Simulation summary

formula  symmetry  lab value  functional  result
GdKS2  R-3m  volume = 26.20 Å³/atom (303 K, diffraction)  DFT (PBE)  atomic volume 26.8 Å3/atom
Rb2PbZnBr6  C2/m  -  HSE06 hybrid DFT  calculated direct band gap 3.81 eV
Ni3Cr2O8  R-3m  -  r2SCAN+U  calculated direct band gap 0.33 eV
RbI  I4/m  RbI (rocksalt, Fm-3m): band gap = 6.1 eV  rev-vdW-DF2  calculated band-gap energy 3.35 eV
LiMn2FeO4  Pmn21  -  r2SCAN+U  heat of formation -1.96 eV atom⁻¹
ZnMnLiAs2  I-4  -  r2SCAN meta-GGA  heat of formation -0.42 eV atom⁻¹
AlPdTi  P63/mmc  -  r2SCAN meta-GGA  atomic volume 15.3 Å3/atom
LuSeF  P4/nmm  -  r2SCAN meta-GGA  mass density 8.95 g cm⁻³; formation energy ΔE_cp relative to the most competing phases 72 meV per atom